Calculated properties

tetragonal KRb4CuO2Se in P4/mmm by GGA-PBEsol => K0 24 GPa
Sr2TiGeO6 in Fm-3m by HISS => K0 213 GPa
tetragonal AuCu4 in I4/m by PET-OMAD-S (machine-learned potential) => K0 159 GPa
Na6Ga2As3P in Cm by PET-OMat-S (machine-learned potential) => K0 23 GPa
HfGaAs in P4/nmm by GGA-PBEsol => K0 114 GPa
BeZnTe2 in Pmc21 by PET-OMat-S+D3(BJ) (machine-learned potential) => K0 54 GPa
monoclinic MgZn2CdTe4 in Pm by GGA-PBEsol => K0 44 GPa
cubic CoRh3Si8 in Pm-3m by r²SCAN => K0 172 GPa
rhombohedral Zr3Ge3N8 in R-3m by PET-MAD-S 1.6 (machine-learned potential) => K0 211 GPa
Ca2SbBr in P4/mmm by AM05 => K0 36 GPa
CuIn3P2Se2 in P-4m2 by GGA-PBEsol => K0 65 GPa
4H-carborundum by r²SCAN => K0 228 GPa; vs expt.: bulk modulus 220 GPa (4H, 300 K)
tetragonal RbMg4P2Sb in P4/mmm by GGA-PBEsol => K0 26 GPa
Cs2KInBr2Cl2 in P2/m by PET-OMAD-S (machine-learned potential) => K0 16 GPa
rhombohedral V2PdN in R3m by PET-OMAD-S (machine-learned potential) => K0 216 GPa
tetragonal Hf2CuH2 in I4/mmm by GGA-PBEsol => K0 148 GPa
Cu2CdSnSTe3 in Cm by PET-OMat-S (machine-learned potential) => K0 47 GPa
Sc3In2Al2N7 in R-3m by PBE0 => K0 224 GPa
cubic LiK2AlCl6 in Fm-3m by GGA-PBEsol => K0 28 GPa
hexagonal BaNiCuSi in P6_3mc by GGA-PBEsol => K0 73 GPa
CrVO4-type indium(III) phosphate in Cmcm by PET-OMAD-S (machine-learned potential) => K0 91 GPa; vs expt.: bulk modulus 97 GPa (powder, synchrotron XRD in a diamond anvil cell)
tetragonal dimagnesium germanide (Mg2Ge) in P4/nmm by PET-OMAD-S (machine-learned potential) => K0 49 GPa; vs expt.: Mg2Ge (Fm-3m): bulk modulus 54.6 GPa (single crystal, from measured single-crystal elastic constants)
cubic Al4P3N in P-43m by GFN1-xTB (tight binding) => K0 74 GPa
monoclinic Sr2PdPtBi2 in Pc by MACE-MPA-0 (machine-learned potential) => K0 45 GPa
tetragonal Cu6TaVTe8 in P-4m2 by PET-OMat-S (machine-learned potential) => K0 30 GPa
monoclinic PbZn4Te2Se3 in Cm by PET-MAD-S 1.6 (machine-learned potential) => K0 42 GPa
monoclinic CsK3Au2BiSb in Pm by SevenNet-l3i5 (machine-learned potential) (remark: doubtful: it relaxed to a cell whose proportions differ from the given one's by over 8%) => K0 13 GPa
cubic ordered MgTe0.75Se0.25 in P-43m by r²SCAN => K0 41 GPa
tetragonal Hf3VCN2 in I4mm by MACE-MPA-0 (machine-learned potential) => K0 218 GPa
monoclinic ordered Mo0.25W0.75C in Cm by r²SCAN => K0 194 GPa
rhombohedral ordered SrSe0.5Te0.5 in R-3m by GGA-PBEsol => K0 40 GPa
monoclinic Cs2SrSn2Se4 in C2/m by optB88-vdW => K0 21 GPa